Simulation summary

[PBEsol] SnZnCu2S2Te2 in No. 42, pressure: 2 GPa: lowest zone-center optical phonon frequency (negative if imaginary) = 47.94 cm⁻¹
[HSE06] ScPtNiGa in P-6m2 (remark: without LO-TO splitting): highest phonon wavenumber at q = 0 (without LO–TO splitting) = 257 cm⁻¹
[PET-OMat-S (machine-learned potential)] Ni5Nb in No. 189: elastic modulus C44 = 64.11 GPa, Poisson's ratio (Hill) = 0.355, speed of sound (longitudinal, polycrystalline) = 5.712 km/s, polycrystalline transverse sound velocity = 2.711 km/s, Θ_D (elastic) = 398.1 K
[HSE03] ZnCd2MgTe4 in No. 160: cell volume per atom = 33 Å^3/atom
[PBEsol] SrLaPt2Ge6 in Amm2: compression modulus = 99 GPa
[PBEsol+DMFT] NiMn5 in No. 189: maximum dynamically screened moment of a d shell in the paramagnetic state = 0.526 μ_B, instantaneous d-shell moment (maximum over sites) = 2.108 μ_B, quasiparticle mass renormalisation = 1.588
[rVV10] Pt3SnS4Se2Te2 in No. 1: density of electronic states g(E) within roughly 0.4 eV on either side of the Fermi level = 0.208 states/eV per atom, G_H = 25.46 GPa, Young's modulus E in the Hill approximation = 64.54 GPa, highest zone-center phonon frequency of the computed cell = 273.9 cm⁻¹, mixing enthalpy with respect to Cm Pt2S2SeTe and Cm Sn2S2SeTe = -26.00 meV atom⁻¹, Poisson's ratio (Hill) = 0.268
[PBEsol] Al2ZnCu3 in No. 123 (remark: without LO-TO splitting): highest phonon wavenumber at q = 0 (without LO–TO splitting) = 329 cm⁻¹
[r2SCAN+D4] KCuCl2 in I-42d: lowest zone-center optical phonon frequency (negative if imaginary) = 50.34 cm⁻¹, mean electronic dielectric constant ε_∞ = 3.168, polarization-averaged long-wavelength refractive index = 1.780
[LDA] PbZnCu2O4 in No. 12 (remark: doubtful: it includes the strain energy of another functional's geometry): formation enthalpy = -1.1 eV per atom
[PBEsol] Al2SrH2 in No. 164: cell volume per atom = 16 Å^3/atom [experimental value: volume 16.75 Å³/atom (diffraction)]
[MACE-MPA-0 (machine-learned potential)] Pt4Co in No. 87: elastic modulus C44 = 113.2 GPa, Poisson's ratio (Hill) = 0.351, speed of sound (longitudinal, polycrystalline) = 4.423 km/s, polycrystalline transverse sound velocity = 2.118 km/s, Θ_D (elastic) = 288.2 K
[HSE06] Al7AuLa2 in No. 99: lowest zone-center optical phonon frequency (negative if imaginary) = 60.24 cm⁻¹
[rigid-ion Morse (force field)] Mg4ZnO5 in R-3m, -0.8% biaxial strain in the (0001) plane: E(ε) − E(0) = 1.364 meV atom⁻¹, mean in-plane stress σ_∥ (positive = tensile) = -2.934 GPa
[r2SCAN] AuPt2Ba3As3 in No. 155: calculated density = 8.484 g/cm3, average nearest-neighbour interatomic distance = 2.819 Å, lattice parameter a = 7.605 Å, length of lattice vector c = 14.35 Å, mean interatomic distance between gold and its 3 nearest neighbouring atoms = 2.611 Å, mean interatomic distance between platinum and its 3 nearest neighbouring atoms = 2.498 Å
[HSE06] In2CdGeO6 in No. 146: calculated bandgap = 2.7 eV